PBE predicts that RbK5I6 [C2/m, no. 12] (remark: doubtful: it includes the strain energy of another functional's geometry) has a formation energy of -1.60 eV/atom.

PBE gives PrCu5Fe4Ge4 [I4/mcm] a lattice constant a of 8.183 Å and a lattice constant c of 12.00 Å.

PBE+D3(BJ) predicts that PdS2 [Pbca] (-1.6% biaxial strain in the (001) plane) (remark: doubtful) has a density of states within about 0.4 eV of the Fermi level of 0.135 states/eV per atom.

GW (G0W0 from PBE) predicts that Be3ZnO4 [Amm2, no. 38] (+2.25% uniaxial deformation along [010]) has a theoretical smallest direct gap of 5.831 eV.

r2SCAN predicts that zinc-blende Si0.5Ge0.5 has a volume of 21.4 Å³/atom.

PBEsol gives TiO2(B) [C2/m, no. 12] a shortest distance from Ti to another atom of 1.764 Å.

PBEsol predicts that PtCoSi2 [Pmn21] has a volume of 13.2 Å³/atom.

HSE06@PBE predicts that ferroelectric NaNO2 (+0.8% uniaxial deformation along [001]) has a theoretical smallest direct gap of 4.567 eV. In the lab, unstrained NaNO2 (Imm2) shows an optical gap of 3.14 eV (293.15 K, optical absorption edge).

PBEsol predicts that Zn3S2Se [P3m1, no. 156] has a lattice constant a of 3.848 Å, a lattice constant c of 18.91 Å, a density of 4.646 g/cm³, a mean distance to the nearest neighbour of 2.342 Å, a shortest distance from S to its first shell of neighbours of 2.312 Å and a longest distance from S to its first shell of neighbours of 2.343 Å.

PBE gives α-quartz SiO2 [P3221] (+2% biaxial strain in the (0001) plane) a static dielectric constant of 4.5. As measured, unstrained SiO2 (quartz, P3121) has a static permittivity of 4.68 (single crystal).

r2SCAN gives ordered Sn0.5Ge0.5O2 [Cmmm, no. 65] a lowest optical phonon at the zone centre (negative if imaginary) of 133.1 cm⁻¹.

AM05 gives CaAu2In [Fm-3m] a volume of 20.7 Å³/atom.